DFT results

formula & space group & case & measured & theory & result \\
\hline
Nb₅Ga₄ & P6₃/mcm, No. 193 & - & - & DFT-LDA & density 8.65 g cm⁻³; signed distance to the hull of all other phases (positive above) 10 meV per atom; total density of states (TDOS) at EF 0.46 per eV per atom \\
RhTe₂ & Pa-3, No. 205 & - & - & r2SCAN meta-GGA & modulus of elasticity in shear 56 GPa; E 141 GPa \\
Sm₂(CN₂)₃ & C2/m, No. 12 & - & - & the study of doping limits (r2SCAN+rVV10, against HSE06's band edges) & EC − EF at the n-type doping limit -0.41 eV; VBM-referenced Fermi energy at the hole-doping limit 1.04 eV; larger of the doping-limit offsets EC − E_lim(n) and E_lim(p) − EV 1.04 eV \\
raspite-type PbWO₄ & - & - & optical gap 3.75 eV (6 K, exciton band from reflectance with Kramers-Kronig analysis) & r2SCAN meta-GGA & theoretical band gap 3.1 eV \\
Mg₂HgSe₃ & Cmc2₁, No. 36 & - & - & r2SCAN+rVV10 & ionisation energy of a hydrogen-like donor 31.6 meV; effective Bohr radius of a hydrogenic donor 23.7 angstrom; static dielectric constant for point-charge screening 9.7 \\
Hf₃Zr₂Si₄ & P2₁/c, No. 14 & (100) face & - & r2SCAN meta-GGA & surface energy σ 1.8 J/m2 \\
Hf3Ge & P42/n & temperature: 1200 & - & PET-MAD & spread in axial thermal expansivity (largest minus smallest) from 300 to 1200 K, by molecular dynamics with a foundation-model potential 2.6 10⁻⁶/K \\
MgTi₃N₄ & Cmmm, No. 65 & (201) face, sites: 1 & - & RPA, on RPBE's structures & E_ads(F) from the RPA -1.20 eV \\
PdTl₂As & R3m, No. 160 & - & - & r2SCAN meta-GGA & modulus of elasticity in shear 10 GPa; E 28 GPa \\
YAlSi & Cmcm, No. 63 & (001) face & - & r2SCAN meta-GGA & vacuum work function 4.0 eV \\
CaGeSe₂ & P4/mmm, No. 123 & spin-unpolarized & - & r2SCAN+rVV10 & enthalpy of formation -1.2 eV atom⁻¹ \\
FeSc₈V₇O₃₂ & P1, No. 1 & - & - & HSE06 hybrid DFT & theoretical band gap 2.3 eV \\
KCu₃Se₂ & C2/m, No. 12 & - & - & HSE06 hybrid DFT & theoretical band gap 1.0 eV \\
Sc₂Ga & P6₃/mmc, No. 194 & (11-20) face & - & r2SCAN meta-GGA & vacuum work function 3.7 eV \\
ZrNb₂C₂ & Immm, No. 71 & (010) face & - & r2SCAN meta-GGA & surface energy σ 2.1 J/m2 \\
LaNiAsH & P4/nmm, No. 129 & (201) face, spin-unpolarized & - & r2SCAN meta-GGA & surface energy σ 1.1 J/m2 \\
chalcopyrite MgGeAs₂ & - & - & - & r2SCAN meta-GGA & ionisation energy of a hydrogen-like donor 10.3 meV; effective Bohr radius of a hydrogenic donor 57.9 angstrom; static dielectric constant for point-charge screening 12.1 \\
MgSnAsP & I212121 & (100) surface & - & r2SCAN+rVV10 & surface energy σ 0.9 J/m2 \\
Ba3(BO3)As & P63/mmc & (11-20) surface & - & r2SCAN meta-GGA & ionisation potential from a semi-local functional 3.38 eV; electron affinity at the semilocal level 1.56 eV \\
Zn₄Te₃Se & P-43m, No. 215 & substitutional Cu on the Zn site & - & the study of a defect (r2SCAN+rVV10, against HSE06's band edges, with one trapped carrier's self-interaction removed) & defect formation enthalpy at mid-gap EF under the growth conditions most favourable to the defect -0.02 eV \\
Bi3InS6 & P21/m & - & - & r2SCAN+rVV10 & density 6.33 g cm⁻³; signed distance to the hull of all other phases (positive above) 45 meV per atom; cohesive energy Ec 3.35 eV atom⁻¹ \\
ZrMnFe & Amm2 & (213) surface & - & r2SCAN meta-GGA & surface energy σ 2.1 J/m2 \\
HoIr & Pm-3m, No. 221 & (221) face & - & r2SCAN meta-GGA & vacuum work function 3.3 eV \\
Ag2BeSiSe4 & I-4 & - & - & DD-RSH-CAM with spin-orbit coupling & theoretical difference between the lowest direct and fundamental band gaps (E_dir − Eg) in DD-RSH-CAM 0.01 eV \\